formula; space group; case; functional; result; observed
Ba4P2FCl; C2/m; +1% biaxial strain in the (010) plane; PET-MAD-S 1.6 (machine-learned potential); "strain energy E_s 1.093 meV per atom; mean in-plane normal stress in the tension-positive convention 0.519 GPa"; -
Al3AsSb2; P3m1, trigonal; +1.5% equibiaxial strain in (11-20); r2SCAN; calculated electronic band gap 0.59 eV; -
CrNbS4; Cmmm; -2.25% biaxial strain in the (001) plane; PBEsol; "DOS within ~0.2 eV of E_F 0.512 states/eV per atom; spin polarization around the Fermi energy 21.42 %; largest local magnetic moment (spin contribution) 2.218 μB; strain energy E_s 11.83 meV per atom; mean in-plane normal stress in the tension-positive convention -4.549 GPa"; -
Pd5Ge2; R-3m, rhombohedral; in the unit cell of Cu5Ge2; PBEsol; DOS within ~0.2 eV of E_F 0.242 states/eV per atom; -
GST-225; Cm, monoclinic; -; vdW-DF; V/N 35.3 Å^3/atom; -
ordered Mg0.5Zn0.5O; P3m1, trigonal; -1.2% equibiaxial strain in (0001); rigid-ion Morse (force field); "strain energy E_s 2.542 meV per atom; mean in-plane normal stress in the tension-positive convention -2.893 GPa"; -
BST 50/50; I4mm, tetragonal; +2.4% equibiaxial strain in (001); r2SCAN; calculated minimum vertical band gap 2.091 eV; BaSrTi2O6 (alloy, Pm-3m): smallest direct gap = 3.96 eV (film, optical transmittance)
In3P2As; P3m1, trigonal; -; GFN1-xTB (tight binding); "G_VRH 20.57 GPa; Young's modulus (Voigt–Reuss–Hill average) 55.60 GPa; second-order elastic constant C11 94.10 GPa; second-order elastic constant C12 48.99 GPa; second-order elastic constant C13 43.55 GPa; second-order elastic constant C33 101.4 GPa"; -